Simulation summary

zinc-blende indium mononitride (110) surface, t_film = 14.1 Å by vdW-DF-cx -> calculated band gap Eg 0.32 eV [measured: bulk InN (zincblende, F-43m): band gap 0.61 eV (direct)]
lutetium(III) fluoride (P-3m1, trigonal) by HSE06@PBE -> calculated band gap Eg 9.91 eV
ordered Sn0.5Ge0.5O2 (Cmmm, orthorhombic) by HSE06@PBE -> calculated band gap Eg 2.34 eV
Al2SbP (P-4m2) by DFT (PBE) -> calculated band gap Eg 0.63 eV
ZrTiN2 (R-3m), (10-10) surface, 5.3 Å film by optB86b-vdW -> calculated band gap Eg 0.00 eV
Ca2SeTe (R3m), (11-20) surface, 7.1 Å film by WC -> calculated band gap Eg 2.17 eV
In3Se2S (Cm), sheet, 1 layer by PBE+D3(BJ) -> calculated band gap Eg 1.67 eV
GaAlO3 (R-3, rhombohedral) by HSE06@PBE -> calculated band gap Eg 5.88 eV [measured: GaAlO3 (alloy, R-3c): band gap 6.45 eV (film, XPS energy-loss onset)]